Calculated properties

The V(O)^0 defect in hexagonal Ti5Ge3O [P63/mcm] (36-atom simulation cell) was studied in hybrid DFT (HSE06), where its electronic DOS in a window of about ±0.4 eV centered on the Fermi energy equals 0.409 states/eV per atom.

the (0001) trigonal Ti6Ta2Mo surface [P-3] (8.4 Å thick) was studied in DFT (PBEsol), where its surface formation energy equals 2.3 J/m².

orthorhombic LaNi3PtGa6 [Amm2] was studied in DFT (r2SCAN), where its electronic DOS in a window of about ±0.4 eV centered on the Fermi energy equals 0.382 states/eV per atom and its mixing enthalpy with respect to P-6m2 LaPt4Ga6 and P-6m2 LaNi4Ga6 equals -2.334 meV/atom.

Within LAK, the Sb(P) defect (next to 3 Ru and 6 Zr) in trigonal ZrRuP [P31m] (1 out of 9) (remark: doubtful: it includes the strain energy of another functional's geometry) is found to have an energy of substitution of 2.2 eV.

The Ga(Al) defect (site 5 of 6) in monoclinic Al3P2As [Pm] (1 out of 12) was studied in DFT (r2SCAN), where its unit cell dimension a equals 6.791 Å, its unit-cell parameter b equals 3.920 Å, its lattice constant c equals 9.595 Å, its ⟨d⟩ from the doped site to its 4 NNs equals 2.408 Å and its change in average atomic volume equals -0.074 %.

Within vdW-DF, monoclinic ordered Sr4.5Ca0.5Si3 [C2/m] is found to have an electronic DOS in a window of about ±0.4 eV centered on the Fermi energy of 0.535 states/eV per atom.

orthorhombic Cd4HgSSe4 [Imm2] was studied in DFT (PBEsol), where its G_VRH equals 15.49 GPa, its Hill-averaged Young's modulus equals 42.38 GPa, its ν_VRH equals 0.368, its polycrystalline longitudinal sound velocity equals 3.512 km/s and its shear sound speed (polycrystalline) equals 1.604 km/s.

Within DFT-LDA, rhombohedral In2ZrI6 [R-3] (remark: doubtful) is found to have a direction-averaged hole mass mh (harmonic mean) of 0.520 mₑ.

Within DFT-LDA, the Co(Al) defect in gamma TiAl (1 out of 16) is found to have an electronic DOS in a window of about ±0.4 eV centered on the Fermi energy of 0.938 states/eV per atom, a net spin magnetisation per cell of 0.002 μB and a largest on-site spin moment of 0.001 μB.

Within DFT (r2SCAN), the (100) tetragonal V8Ir surface [I4/mmm] (8.9 Å thick) is found to have an average nearest-neighbor distance of 2.490 Å, a vertical distance between the film's topmost and bottommost nuclei of 7.461 Å and a shortest interatomic distance of 2.372 Å.

Within PET-OMat-S (machine-learned potential), trigonal Ta2VO6 [P-31m] is found to have a G_VRH of 67.86 GPa, a Hill-averaged Young's modulus of 171.5 GPa, a single-crystal elastic constant C11 of 286.1 GPa, a single-crystal elastic constant C12 of 126.2 GPa, a single-crystal elastic constant C13 of 61.46 GPa and a single-crystal elastic constant C33 of 130.5 GPa.

Within DFT (r2SCAN), the (100) tetragonal MgScHf surface [P4/nmm] (6.3 Å thick) (remark: doubtful) is found to have an electronic DOS in a window of about ±0.2 eV centered on the Fermi energy of 1.235 states/eV per atom.

Measurements on undoped SrSnO3 (Pnma) find an optical gap of 4.1 eV (roughly, an indirect gap, at an unstated temperature). The Rh(Sn) defect in orthorhombic SrSnO3 [Imma] (doped with 25% rhodium) was studied in hybrid DFT (HSE06) (remark: doubtful), where its calculated largest Eg near the Fermi energy equals 1.387 eV.

The V(In)^0 defect (site 3 of 3) in monoclinic SrPd6In6 [C2/m] (26-atom simulation cell) was studied in DFT (r2SCAN), where its average nearest-neighbor outward relaxation at the defect site equals 0.041 Å and its displacement d_max of the most displaced host atom equals 0.439 Å.

Within hybrid DFT (HSE06), Cu substituting for Ge in alpha-PbO2-type GeO2 [Pbcn] (1 in 8) is found to have an energy of substitution of 6.5 eV.

Within r²SCAN+rVV10, the Au(Ni) defect in tetragonal HfPt2Ni [P4/mmm] (doped with 25% gold) is found to have an electronic DOS in a window of about ±0.4 eV centered on the Fermi energy of 0.459 states/eV per atom.

Co2Ni8Zn [C2/m] was studied in DFT (PBEsol), where its cell volume per atom equals 11 Å³/atom.

Within DFT (r2SCAN), the (010) monoclinic YNbO4 surface [P2/c] (16.2 Å thick) is found to have an ionisation energy of 7.3 eV.

The As(Ge)^0 defect in triclinic Y6Ge2As3Se [P-1] (36-atom simulation cell) was studied in DFT (PBEsol), where its electronic DOS in a window of about ±0.4 eV centered on the Fermi energy equals 0.322 states/eV per atom.

Within HSE03+SOC, SrZrN2 [Imma] is found to have a cell volume per atom of 14 Å³/atom.

The Ti(Hf) defect in trigonal HfZr2MoN4 [P3m1] (1 out of 4) was studied in r²SCAN+SOC (remark: doubtful: it includes the strain energy of another functional's geometry), where its energy of substitution equals -0.1 eV.

A (10-10) film of V2W (~11 Å slab cut parallel to the {211} planes of the cubic parent structure) was studied in DFT (PBEsol), where its unit cell dimension a equals 2.668 Å, its unit-cell parameter b equals 4.243 Å, its average nearest-neighbor distance equals 2.484 Å and its geometric thickness (center to center of the outermost atoms) equals 9.440 Å.

The N(i)^0 defect in hexagonal Mg3Ir2PtIn3 [P-62m] (27-atom host supercell, chemical potentials taken from the elemental phases) was studied in vdW-DF-cx (remark: doubtful: it includes the strain energy of another functional's geometry), where its E_f equals 0.7 eV.

Within hybrid DFT (HSE06), the Sn(Mg) defect in antifluorite Mg2Ge (1 out of 32) (remark: doubtful: it includes the strain energy of another functional's geometry) is found to have an energy of substitution of 1.8 eV.